According to r2SCAN, the PtPdNi2(1 1 0) surface [Pmmm, no. 47] (t_film = 8.7 Å) has a net spin moment of 0.67 μ_B/atom.

According to HSE06, a two-dimensional crystal of BN [P-6m2, no. 187] (2-layer) (remark: doubtful) has an E_vac − E_VBM of 6.62 eV.

According to PBEsol, a neutral Al-on-P antisite (site 1 of 2) in Al5P3As2 [I-4m2] (50-atom cell) has a total spin moment ms of the cell of 2 μ_B and a maximum local spin moment of 0.236 μ_B.

At the PBEsol+D3(BJ) level, a neutral Ga vacancy (site 1 of 8) in a sheet of Ga8Se5S3 (32-atom cell) shows a computed largest Eg near the Fermi energy of 1.719 eV and a computed energy of the lowest unoccupied state relative to the highest occupied state of 0.000 eV.

At the PBE level, the Pd(1 1 1) surface (t_film = 6.8 Å) shows a vacuum work function of 5.25 eV. In the lab, the (111) surface of Pd (Fm-3m) shows a work function of 5.55 eV ((111) face).

According to MACE-MPA-0+D3(BJ) (machine-learned potential), cubic BaSnO3 has an average volume per atom of 14.4 A^3/atom. Measurements on BaSnO3 (Pm-3m) find a volume of 13.87 Å³/atom (diffraction).

At the PBE+D4 level, the GaAlAsBi(11-20) surface [R3m, no. 160] (t_film = 6.3 Å) shows a vacuum work function of 4.64 eV.

According to LDA, the (11-20) surface of Zn3S2Se [P3m1] (3.9 Å film) (remark: doubtful: it includes the strain energy of another functional's geometry) has a surface energy of 0.49 J/m².

At the SCAN level, Heusler NbRu2Al shows a density of states within about 0.4 eV of the Fermi energy of 0.058 states/eV per atom.

At the r2SCAN level, a two-dimensional crystal of GeSb2Te4 [R3m, no. 160] (layer count 1) (remark: doubtful) shows a conduction band minimum below the vacuum level of 4.13 eV.

At the r2SCAN+rVV10 level, the Mg2HgZnO4(0 1 0) surface [Amm2, no. 38] (t_film = 12.0 Å) shows an E_vac − E_VBM of 5.68 eV.

At the PBE level, HfSe2 [P21/c, no. 14] shows a computed smallest direct gap of 0.950 eV. Experiment gives HfSe2 (1T, P-3m1) a smallest direct gap of 2.02 eV (reflectivity).